Simulation summary

cubic SrTiO3 (No. 221), -1.5% uniaxial strain along [001], other dimensions held | GW (G₀W₀@PBE) | calculated Eg^dir 3.681 eV; vs expt.: unstrained SrTiO3 (cubic perovskite, Pm-3m): smallest direct gap = 3.75 eV
Mg2CdZnO4 (No. 6), -0.8% biaxial strain in the (001) plane | PBEsol+D3 | calculated Eg^dir 1.187 eV
LaAgOS (P3m1) | GGA-PBE | calculated Eg^dir 0.171 eV
BeZnO2 (No. 122) | GGA-PBE | calculated Eg^dir 2.793 eV
Cd5Zn2SSe6 (No. 160), +3% biaxial strain in the (10-10) plane | GGA-PBE | calculated Eg^dir 0.541 eV
ZrCl4 (No. 13), at 4 GPa | r²SCAN+D3(BJ) | calculated Eg^dir 3.602 eV
W4Se7Te (No. 8), +1.2% biaxial strain in the (100) plane | GFN1-xTB (tight binding) | calculated Eg^dir 1.456 eV
CdCl2 (No. 166), +2% biaxial strain in the (0001) plane | HSE06@PBE | calculated Eg^dir 4.679 eV; vs expt.: unstrained CdCl2 (R-3m): band gap = 6.4 eV (single crystal, near-normal-incidence reflectance)